Q: What does AM05 give for a FeCo2Ni3(110) slab in P4mm, tetragonal (3.5 Å thick)?
A: The average DOS within approximately ±0.2 eV of the Fermi level is 1.425 states/eV per atom, the spin polarization near EF is -72.92 % and the maximum atom-resolved spin moment is 3.003 μB.

Task: estimate the LDA result for Mg5Au in R32.
Answer: average DOS within approximately ±0.2 eV of the Fermi level 0.305 states/eV per atom

Q: What does PBE give for a Fe(001) slab in Fm-3m, cubic (8.5 Å thick) (remark: doubtful)?
A: The average DOS within approximately ±0.2 eV of the Fermi level is 2.396 states/eV per atom.

Q: What does r²SCAN give for a tetragonal Fe2As(100) slab (9.2 Å thick)?
A: The average DOS within approximately ±0.2 eV of the Fermi level is 0.731 states/eV per atom, the spin polarization near EF is -49.70 % and the maximum atom-resolved spin moment is 2.946 μB.

Task: estimate the PBE result for Co2B in I4/mcm, tetragonal.
Answer: average DOS within approximately ±0.2 eV of the Fermi level 1.009 states/eV per atom, spin polarization near EF -48.89 % and maximum atom-resolved spin moment 1.099 μB
Experiment gives it an ordered moment of 0.8 μB (tetragonal CuAl2-type, for Co).

Task: estimate the WC result for an AuIn2Sn2(001) slab in C2/m, monoclinic (6.4 Å thick).
Answer: average DOS within approximately ±0.2 eV of the Fermi level 0.438 states/eV per atom

Q: What does PBEsol give for the (010) surface of PdNiSi2 in Pmc21 (5.8 Å film)?
A: The average DOS within approximately ±0.2 eV of the Fermi level is 0.527 states/eV per atom.

Q: What does LDA give for a TaNiAl2(100) slab in I-4m2, tetragonal (5.7 Å thick)?
A: The average DOS within approximately ±0.2 eV of the Fermi level is 0.742 states/eV per atom.

Q: What does optB88-vdW give for a bcc In(110) slab (5.4 Å thick) (remark: doubtful)?
A: The average DOS within approximately ±0.2 eV of the Fermi level is 0.734 states/eV per atom.

Q: What does PBEsol give for AgPt3Au2 in C2?
A: The average DOS within approximately ±0.2 eV of the Fermi level is 0.747 states/eV per atom.

Task: estimate the LDA result for NbVN2 in P-6m2, hexagonal.
Answer: average DOS within approximately ±0.2 eV of the Fermi level 0.318 states/eV per atom and Fermi velocity averaged over the Fermi surface 3.247 10⁵ m/s

Q: What does vdW-DF-cx give for a fcc Co(001) slab (19.3 Å thick)?
A: The average DOS within approximately ±0.2 eV of the Fermi level is 1.160 states/eV per atom, the spin polarization near EF is -72.12 % and the maximum atom-resolved spin moment is 1.807 μB.

Task: estimate the PBE result for HfTaNbC3 in P3m1, trigonal.
Answer: average DOS within approximately ±0.2 eV of the Fermi level 0.276 states/eV per atom

Task: estimate the PBE result for a (010) film of TiSi (about 13 Å thick, with Ta for the outermost Ti).
Answer: average DOS within approximately ±0.2 eV of the Fermi level 0.691 states/eV per atom

Q: What does r2SCAN+rVV10 give for Ru2CoNi in Pmmm, orthorhombic?
A: The average DOS within approximately ±0.2 eV of the Fermi level is 1.083 states/eV per atom, the Fermi velocity averaged over the Fermi surface is 3.846 10⁵ m/s, the spin polarization near EF is -8.69 % and the maximum atom-resolved spin moment is 1.447 μB.

Task: estimate the PBE result for a TiNiGeSi(100) slab in Pmn2_1, orthorhombic (7.6 Å thick).
Answer: average DOS within approximately ±0.2 eV of the Fermi level 0.487 states/eV per atom

Q: What does rev-vdW-DF2 give for TiCrTe4 in C2/m?
A: The average DOS within approximately ±0.2 eV of the Fermi level is 0.414 states/eV per atom, the spin polarization near EF is 34.44 % and the maximum atom-resolved spin moment is 2.660 μB.

Task: estimate the rev-vdW-DF2 result for a HfZr2N3(001) slab in I4/mmm, tetragonal (13.7 Å thick).
Answer: average DOS within approximately ±0.2 eV of the Fermi level 0.377 states/eV per atom

Q: What does optB88-vdW give for YB6 in Pm-3m?
A: The average DOS within approximately ±0.2 eV of the Fermi level is 0.123 states/eV per atom.

Q: What does PBE+D3(BJ) give for an ultrathin sheet of Ti2S2Se in P-3m1, trigonal (1-layer-thick film) (remark: doubtful)?
A: The average DOS within approximately ±0.2 eV of the Fermi level is 0.686 states/eV per atom.

Task: estimate the PBEsol result for a HfTa2C3(10-10) slab in P-3m1, trigonal (11.0 Å thick).
Answer: average DOS within approximately ±0.2 eV of the Fermi level 0.291 states/eV per atom

Q: What does PBEsol give for a gamma-ZrH(101) slab (10.9 Å thick)?
A: The average DOS within approximately ±0.2 eV of the Fermi level is 0.766 states/eV per atom.

Q: What does LDA give for L12 Mg3Sn?
A: The average DOS within approximately ±0.2 eV of the Fermi level is 0.404 states/eV per atom and the Fermi velocity averaged over the Fermi surface is 9.589 10⁵ m/s.

Task: estimate the MS2 result for a Ta2NbC3(001) slab in Immm, orthorhombic (9.5 Å thick).
Answer: average DOS within approximately ±0.2 eV of the Fermi level 0.374 states/eV per atom